Within RPBE, GdAgGe (space group P-62m) is found to have a lattice constant a of 7.320 Å and a lattice constant c of 4.306 Å. As measured, it has a = 7.154, c = 4.237 Å (single crystal, single-crystal X-ray diffraction).
Within PBE+D3, YVO$_{4}$ (space group I4$_{1}$/amd) is found to have a highest phonon at Γ with LO-TO splitting of 941 cm⁻¹.
Within LAK, L12 ScAl$_{3}$ is found to have a lattice constant a of 4.097 Å. In experiments on ScAl3 (Pm-3m), a = 4.103 Å (L12 ordered cubic, 300 K).
Ni2ZrAl (space group Fm-3m) was studied in DFT (r2SCAN), where its volume equals 14.1 Å³ per atom.
Within optB88-vdW, AlB2-type CrB$_{2}$ (space group P6/mmm) is found to have an elastic constant C33 of 429 GPa, an elastic constant C44 of 137 GPa and an elastic constant C66 of 233 GPa. Experiment gives it a C33 of 343.3 GPa (single crystal, 300 K, rectangular parallelepiped resonance), a C44 of 143.1 GPa (single crystal, 300 K, rectangular parallelepiped resonance) and a C66 of 233.2 GPa (single crystal, 300 K, rectangular parallelepiped resonance).
Within DFT (r2SCAN), Hg$_{3}$AsS$_{4}$Br (space group P6$_{3}$mc) is found to have a volume of 26.1 Å³ per atom.
CsGdZnTe3 (space group Cmcm) was studied in DFT (PBEsol) (remark: in its own antiferromagnetic order), where its net moment equals 0.00 μB per atom.
1:2 ordered perovskite Ba$_{3}$MgTa$_{2}$O$_{9}$ was studied in DFT (r2SCAN) (remark: of the electrons alone, at long wavelengths), where its birefringence equals 0.0228.
chalcopyrite ZnGeAs$_{2}$ was studied in BLYP, where its isotropic shear modulus equals 34.3 GPa, its isotropic Young's modulus equals 83.4 GPa, its isotropic Poisson's ratio equals 0.215, its elastic constant C11 equals 81.4 GPa, its elastic constant C12 equals 32.2 GPa and its elastic constant C13 equals 32.9 GPa.
Within HLE17, Cs$_{3}$Cu$_{2}$I$_{5}$ (space group Pnma) (structure from r2SCAN with the rVV10 vdW correction) is found to have a computed band gap of 3.70 eV. When Cs3Cu2I5 (Pnma) is measured, the optical gap is 4.1 eV (300 K, lowest peak of the photoluminescence excitation spectrum).
antifluorite Na2S (space group Fm-3m) was studied in PBE0, where its lattice constant a equals 6.522 Å. Measurements on it find a = 6.53 Å (fluorite, X-ray diffraction).
Within hybrid DFT (HSE06), skutterudite RhSb$_{3}$ is found to have a volume of 24.7 Å³ per atom. In experiments on it, the volume is 24.59 Å³/atom (diffraction).
β-Na$_{2}$S$_{2}$ (space group P6$_{3}$/mmc) (at the r²SCAN equilibrium geometry) was studied in RPA, where its cohesive energy equals 2.95 eV per atom.
Ba$_{2}$ZnV$_{2}$O$_{8}$ (space group P2$_{1}$/c) (at the r²SCAN equilibrium geometry) was studied in LC-ωPBE, where its computed least direct gap equals 10.74 eV.
bixbyite In2O3 (space group Ia-3) was studied in DFT (r2SCAN), where its electronic permittivity equals 4.32. In the lab, it shows an electronic permittivity of 4.08 (single crystal).
Sm$_{2}$Mn$_{3}$Sb$_{4}$S$_{12}$ (space group C2/m) was studied in HSEsol (remark: in its own antiferromagnetic order; 4f moments left out), where its net moment equals 0.00 μB per atom.
Within B3LYP, cubic HgTe (space group F-43m) is found to have an isotropic shear modulus of 14.4 GPa, an isotropic Young's modulus of 37.8 GPa, an isotropic Poisson's ratio of 0.311, an elastic constant C11 of 44.7 GPa, an elastic constant C12 of 27.7 GPa and an elastic constant C13 of 27.7 GPa. In the lab, it shows a shear modulus of 14.6 GPa (290 K, Hill average from single-crystal stiffnesses), a Young's modulus of 39.4 GPa (290 K, Hill average from single-crystal stiffnesses), a Poisson's ratio of 0.35 (290 K, Hill average from single-crystal stiffnesses), a C11 of 54.8 GPa (zincblende, 290 K) and a C12 of 36.76 GPa (single crystal, 290 K, ultrasonic).
Within BEEF-vdW, HfAg (space group P4/nmm) is found to have a lattice constant a of 3.447 Å and a lattice constant c of 6.726 Å.
Within r2SCAN0, fergusonite SmNbO$_{4}$ is found to have an electronic permittivity of 4.05.
Within DFT (PBE), NbF$_{5}$ (space group C2/m) (remark: it relaxed far from the starting structure) is found to have a lattice constant a of 10.482 Å, a lattice constant b of 15.289 Å, a lattice constant c of 5.955 Å and a cell angle β of 90.67 degrees. As measured, it has a = 9.486, b = 14.297, c = 4.989 Å (single crystal, 100 K, single-crystal XRD, on the paper's own axes).
BaAg2SnS4 (space group I222) was studied in AM05, where its lattice constant a equals 6.755 Å, its lattice constant b equals 7.193 Å and its lattice constant c equals 8.185 Å. Experiment gives it a = 6.885, b = 7.122, c = 8.136 Å (single crystal, single-crystal X-ray diffraction, on the paper's own axes).
Within revTPSS, tetragonal Na3PS4 (space group P-421c) is found to have an energy of formation of -0.95 eV per atom.
Within DFT (LDA), Ni3V2O8 (space group Cmce) is found to have a spin moment of Ni of 1.33 μB. Experimentally, it has an ordered moment of 2.28 μB (single crystal, for Ni, 0.1 K, single-crystal neutron diffraction).
Ni$_{3}$Sn$_{4}$ (space group C2/m) was studied in PBE+D3, where its energy of formation equals -0.27 eV per atom. Experimentally, it has a formation enthalpy of -168 kJ/mol.